[r²SCAN] SrCaRu2O6 [I-42m]: volume = 12 Å³ per atom
[DFT-LDA] MgCd3Zn3Se7 [R3m], (0001) plane strained biaxially by +1.5%: electron effective mass = 0.08 m₀
[GGA-PBEsol] Na2ZnSnO4 [C2221]: formation energy from the elements = -1.6 eV per atom
[GGA-PBEsol] ordered In0.75Ga0.25P0.25As0.75 [Pmm2], uniaxial [100] strain of +0.75%: first-shell Ga bond distance (max.) = 2.495 Å, average strain perpendicular to the loading direction = -0.242 %
[r2SCAN+D3(BJ)] trigonal tellurium [P3221]: volume = 34 Å³ per atom [measured: volume 33.99 Å³/atom (diffraction)]
[rVV10] ordered W0.5Mo0.5S0.5Te1.5 [P3m1], uniaxial [1-100] strain of +2.4%: volume = 25 Å³ per atom
[r²SCAN] ordered Ta0.75Nb0.25S2, freestanding sheet, biaxially strained in plane by +3%: lowest zone-center optical phonon frequency (negative if imaginary) = 92.88 cm-1
[MACE-MPA-0 (machine-learned potential)] Au2HgGeS4 [I-42m]: volume = 23 Å³ per atom
[GGA-PBEsol] Fe3CoPt4 [C2/m], uniaxial [001] strain of +1%: density of states N(E) averaged over approximately EF ± 0.2 eV = 0.653 states/eV per atom, electron spin polarization in an energy window around EF = -40.39 %, maximum spin magnetic moment on a single atom = 3.059 Bohr magnetons
[r²SCAN] Li2HfWO6 [P4/m]: formation energy from the elements = -2.7 eV per atom
[DFT-LDA] In4Ga3AlN8 [Pm] (remark: doubtful: it includes the strain energy of another functional's geometry): formation energy from the elements = -0.5 eV per atom
[PBE+D3(BJ)] AlBN2 [P-3m1], 1 GPa: unit cell dimension a = 2.864 Å, unit-cell parameter c = 13.28 Å, crystal density = 2.316 g cm⁻³, mean nearest-neighbour (NN) spacing = 1.654 Å, shortest Al–neighbor distance in the first coordination shell = 1.654 Å, first-shell Al bond distance (max.) = 1.654 Å
[HSE06@PBE] HfGe2SiO8 [Cmmm], uniaxial [010] strain of +3.6%: calculated minimum direct band gap = 4.113 eV
[r²SCAN] Ag5CuSn2 [Pm], +1% strain along [100], no Poisson relaxation: density of states N(E) averaged over approximately EF ± 0.2 eV = 0.256 states/eV per atom
[GGA-PBEsol] ScYAl2O6 [P4/mmm] (remark: without LO-TO splitting): top zone-centre optical mode = 875 cm-1
[r²SCAN] IrCo4Si10 [I4/mmm] (remark: doubtful: it includes the strain energy of another functional's geometry): formation energy from the elements = -0.4 eV per atom
[DFT-LDA] BiNbTe4 [P-6m2], keeping the BiVTe4 lattice: density of states N(E) averaged over approximately EF ± 0.2 eV = 0.819 states/eV per atom
[GGA-PBEsol] Cs2NaFeF6 [Fm-3m], (001) plane strained biaxially by -3%: volume = 16 Å³ per atom [measured: unstrained Cs2NaFeF6 (Fm-3m): volume 16.68 Å³/atom (diffraction)]
[PET-MAD-S 1.6+D3(BJ) (machine-learned potential)] WTe2, sheet: average in-plane Young's modulus of the sheet = 64.37 N/m
[GGA-PBE] ScAlO3 [R3], R3 order with 50% unlike pairs: volume = 10 Å³ per atom [measured: ScAlO3 (Pnma): volume 9.30 Å³/atom (293 K, diffraction)]
[mBJ] Hf2ZrSnS8 [I-42m]: orientationally averaged effective hole mass (harmonic average) = 0.777 m₀
[HSE] gallium(II) sulfide, freestanding sheet, keeping the GaSe lattice: CBM depth below vacuum = 4.0 eV
[GGA-PBE] MgZn4SnO6 [P3m1]: volume = 13 Å³ per atom
[PET-MAD-S 1.6 (machine-learned potential)] Li2NbBiO6 [R-3], biaxially strained by -3% in the (11-20) plane, cell otherwise fixed (remark: without LO-TO splitting): top zone-centre optical mode = 846 cm-1
[MACE-MPA-0 (machine-learned potential)] Ti2PtZn [P4/mmm]: formation energy from the elements = -0.5 eV per atom
[GGA-PBE] CeNi4Cd [F-43m], uniaxial [001] strain of +0.75%: crystal density = 9.073 g cm⁻³, mean nearest-neighbour (NN) spacing = 2.630 Å, shortest Cd–neighbor distance in the first coordination shell = 2.931 Å, first-shell Cd bond distance (max.) = 3.071 Å, average strain perpendicular to the loading direction = -0.275 %
[WC] TiTaVSi6 [P2] (remark: doubtful: it includes the strain energy of another functional's geometry): formation energy from the elements = -0.6 eV per atom
[MACE-MPA-0 (machine-learned potential)] WC-type molybdenum monocarbide: VRH shear modulus G = 146.3 GPa, Hill Young's modulus EH = 387.4 GPa, C11 = 548.4 GPa, C12 = 225.7 GPa, C13 = 258.1 GPa, C33 = 758.3 GPa
[optB88-vdW] PtTeSe [P3m1]: density of states N(E) averaged over approximately EF ± 0.2 eV = 0.318 states/eV per atom, Fermi velocity averaged over the Fermi surface = 4.668 10⁵ m/s
[GGA-PBEsol] GaAlB2N4 [Cm]: shortest B–neighbor distance in the first coordination shell = 1.517 Å, first-shell B bond distance (max.) = 1.711 Å
[MACE-MPA-0 (machine-learned potential)] NbTa2Ge2Si4 [C2]: bulk elastic modulus = 221 GPa
[GGA-PBEsol] Tl2MgZnH6 [Fm-3m], +2.4% biaxial strain in the (110) plane, other dimensions held: mean nearest-neighbour (NN) spacing = 2.074 Å, shortest Tl–neighbor distance in the first coordination shell = 2.765 Å, first-shell Tl bond distance (max.) = 2.831 Å